We ran GGA-PBE on orthorhombic W2TiVO8 in Cmmm (remark: doubtful) and found that its ΔE_f is -2.31 eV/atom.
We ran GGA-PBE on substitutional manganese on the copper site (MnCu) in L10 NiCu (sublattice concentration 1/16) and found that its net spin magnetization integrated over the cell is 5.937 Bohr magnetons and its maximum atom-resolved spin moment is 3.103 Bohr magnetons.
When the trigonal GaAl2AsSb2 (11-20) surface in P3m1 (t_film = 8.6 Å) is calculated with GGA-PBE, the E_vac − E_VBM is 4.87 eV.
When the cristobalite-type germanium dioxide (001) surface in P4_12_12 (t_film = 7.2 Å) is calculated with PBEsol+D3(BJ) (remark: doubtful: it includes the strain energy of another functional's geometry), the surface energy γ is 1.68 J/m².
When monoclinic GaAl2N3 in Cm is calculated with PBE0@PBE, the calculated width of the largest electronic gap close to E_F is 5.324 eV and the calculated gap between the highest occupied and lowest unoccupied levels is 5.324 eV. As measured, GaAl2N3 (alloy, P63mc) has a band gap of 4.87 eV (film, optical transmittance and reflectance).
When a neutral zinc-on-tin antisite defect (ZnSn) in tetragonal zinc tin phosphide in P-4m2 (32 atoms per supercell, pure elements as reference) is calculated with GGA-PBEsol (remark: doubtful: it includes the strain energy of another functional's geometry), the formation energy is 1.26 eV.
We ran MACE-MPA-0 (machine-learned potential) on hexagonal tin diselenide in P6_222 (remark: doubtful: it relaxed to a cell whose proportions differ from the given one's by over 8%) and found that its mean atomic volume is 43.8 A^3/atom. When SnSe2 (P-3m1) is measured, the volume is 25.74 Å³/atom (diffraction).
When a sheet of WTeSe in Pm (2 layers) is calculated with PBE+D3(BJ) (remark: doubtful), the N(E) within ~0.2 eV of E_F is 0.141 states/eV per atom.
We ran r²SCAN on the omega-titanium (10-10) surface (t_film = 5.1 Å) and found that its N(E) within ~0.2 eV of E_F is 1.668 states/eV per atom.
We ran MEAM (force field) on L10 NiPd in P4/mmm and found that its softest optical mode frequency at q = 0 (negative if unstable) is 172.2 1/cm.
We ran PET-OMat-S+D3(BJ) (machine-learned potential) on a 2D slab of hexagonal In2SeS in P6_3mc (2-layer stack) and found that its cleaving energy is 0.32 J/m².
We ran GGA-PBEsol on the (10-10) surface of AuCuSn2 in P-3m1 (11.0 Å film) (remark: doubtful) and found that its N(E) within ~0.2 eV of E_F is 0.436 states/eV per atom.
When the orthorhombic GeZrO4 (010) surface in Cmmm (t_film = 10.0 Å) is calculated with r2SCAN+rVV10, the E_vac − E_VBM is 7.20 eV.
We ran r2SCAN+rVV10 on a 2D slab of monoclinic Bi2Br3I3 in Cm (layer number N = 1) (remark: doubtful: it includes the strain energy of another functional's geometry) and found that its ΔE_f is -0.86 eV/atom.
When a neutral Al-on-Ca antisite in BaCaAl4 in Pmmm (24-atom cell, from the pure elements) is calculated with GGA-PBE, the formation energy is 1.81 eV.
When a neutral missing oxygen atom (VO) (next to 1 Nb) in tetragonal K2TaNbO6 in P4mm (30 atoms per supercell, pure elements as reference) is calculated with MACE-MPA-0 (machine-learned potential), the formation energy is 4.95 eV.
When the orthorhombic TiSnTe4 (110) surface in Imma (t_film = 8.5 Å) is calculated with GGA-PBE, the surface energy γ is 0.15 J/m².
We ran r²SCAN on the zinc blende aluminum nitride (110) surface (t_film = 7.8 Å) and found that its surface energy γ is 2.55 J/m².
We ran GGA-PBEsol on the orthorhombic lanthanum scandate (001) surface (t_film = 5.6 Å) and found that its mean nearest-neighbour distance is 2.084 angstrom, its slab thickness between the outermost nuclei is 4.560 angstrom and its closest atom–atom distance is 1.971 angstrom.
When triclinic Sn6Al2Si13Ge21 in P1 (long dopant–dopant distance) is calculated with r²SCAN, the binding energy E_b of the defect pair (negative for attraction) is 0.298 eV.
When the tetragonal BaMn2Sb2 (101) surface in I4/mmm (t_film = 4.2 Å) is calculated with GGA-PBE (remark: not the ground state), the magnetic moment is 1.46 μB per atom.
When the (100) surface of D022-TiGa3 in I4/mmm (7.6 Å film) is calculated with GGA-PBEsol (remark: doubtful: it includes the strain energy of another functional's geometry), the surface energy γ is 1.71 J/m².
We ran GGA-PBE on In2GaPAs2 in Cm and found that its calculated band-gap energy is 0.19 eV.
We ran HSE06@PBE on a 2D slab of rhombohedral BiSbSe2Te in R3m (2-layer stack) and found that its electron affinity χ is 4.52 eV.